DFT results

MgY₂Ge₂ (No. 127); WC (remark: doubtful: it includes the strain energy of another functional's geometry); formation energy -0.85 eV per atom
MoC₂ (No. 139); DFT (PBE); formation energy 0.87 eV per atom
KLaZr₂O₆ (No. 121); DFT (LDA) (remark: doubtful: it includes the strain energy of another functional's geometry); formation energy -3.55 eV per atom
ordered Mg₀.₂₅Cd₀.₂₅Zn₀.₅S (No. 6); rSCAN (remark: doubtful: it includes the strain energy of another functional's geometry); formation energy -1.08 eV per atom
Mg₂Pd (No. 180); MACE-MPA-0 (machine-learned potential); formation energy -0.52 eV per atom
ordered Mg₀.₂Hg₀.₂Zn₀.₆S (No. 160); DFT (PBEsol); formation energy -0.78 eV per atom
ordered W₀.₈Mo₀.₂ (No. 166); SCAN; formation energy 0.00 eV per atom
fluorite-type PtAl₂; DFT (r2SCAN); formation energy -0.98 eV per atom; vs experiment: formation enthalpy -0.8706 eV/atom (quoted from the de Boer and Pretorius compilations)
ordered PbCdSeTe₀.₅S₀.₅ (No. 123); DFT (PBE); formation energy -0.40 eV per atom
delta-AuSn; PBE+D3(BJ); formation energy -0.18 eV per atom; vs experiment: formation enthalpy -30.5 kJ/mol, or -0.158 eV per atom (at 273 K, by metal solution calorimetry)
Y₅InN₆ (No. 10); PET-MAD-S 1.6 (machine-learned potential); formation energy -1.67 eV per atom
ordered Si₃.₅Ge₁.₅C₂ (No. 160); rev-vdW-DF2; formation energy 0.17 eV per atom
ThZn₂ (No. 191); rVV10; formation energy -0.30 eV per atom
orthorhombic LaInO3 (Pnma); DFT (PBEsol); formation energy -2.62 eV per atom
TaRuCo₂ (No. 123); DFT (PBEsol); formation energy -0.23 eV per atom
ordered PbSi₀.₅Ge₁.₅ (No. 156); PET-MAD-S 1.6 (machine-learned potential); formation energy 0.27 eV per atom
TaMoCSn (No. 25); PET-OMAD-S (machine-learned potential); formation energy 0.88 eV per atom
NbWV₂S₈ (No. 44); DFT (PBEsol); formation energy -0.78 eV per atom
SiH₄ (No. 63); DFT (LDA); formation energy 0.25 eV per atom
SnPbO₂ (No. 36); MACE-MPA-0 (machine-learned potential) (remark: doubtful: it includes the strain energy of another functional's geometry); formation energy -1.26 eV per atom
ZrSiC₂ (No. 115); DFT (PBEsol); formation energy 0.07 eV per atom
VPt₂Si₃ (No. 26); TPSS (remark: doubtful: it includes the strain energy of another functional's geometry); formation energy -0.62 eV per atom
PdNi₃Si₄ (No. 6); MACE-MPA-0 (machine-learned potential); formation energy -0.50 eV per atom
MnPtAgPb (No. 215); DFT (PBE) (remark: doubtful: it includes the strain energy of another functional's geometry); formation energy 0.11 eV per atom
CrVCN (R3m); DFT (PBE); formation energy -0.45 eV per atom
Mn₃Co (No. 123); PET-OMat-S (machine-learned potential); formation energy 0.02 eV per atom
Mg₃Al₄ (No. 12); PET-MAD-S 1.6 (machine-learned potential); formation energy 0.04 eV per atom
SrHfO₂ (No. 160); DFT (r2SCAN) (remark: doubtful); formation energy -2.68 eV per atom
K₂Co₂Nb₄O₁₃ (No. 12); PBE+U; formation energy -2.64 eV per atom
ZrTiN2Cl2 (Pmm2); WC (remark: doubtful: it includes the strain energy of another functional's geometry); formation energy -1.75 eV per atom
In₃GaAl₃As₇ (No. 160); MACE-MPA-0 (machine-learned potential); formation energy -0.33 eV per atom
Pt2PdNiSi4 (Pm); DFT (PBEsol); formation energy -0.67 eV per atom